Simulation summary

crystal & space group & case & functional & result & observed \\
\hline
Ca6Tl2O & Fm-3m & - & HISS & mean atomic volume 27.7 Å³/atom & - \\
HgBe4SSe4 & R3m & - & DFT-r2SCAN & calculated band gap Eg 0.99 eV & - \\
orthorhombic MnCoSi & Pnma & -2% uniaxial strain along [010] & TM & DOS near EF (about ±0.4 eV) 0.505 states/eV per atom; degree of spin polarisation around EF -29.87 %; maximum local spin moment 3.068 Bohr magnetons & unstrained MnCoSi (TiNiSi type, Pnma): ordered moment 3 μB (for Mn, approximate) \\
AgInTe2 & Amm2 & - & DFT-r2SCAN & E_form -0.31 eV per atom & AgInTe2 (I-42d): formation enthalpy -115 kJ/mol (at 298 K, by electromotive force measurements) \\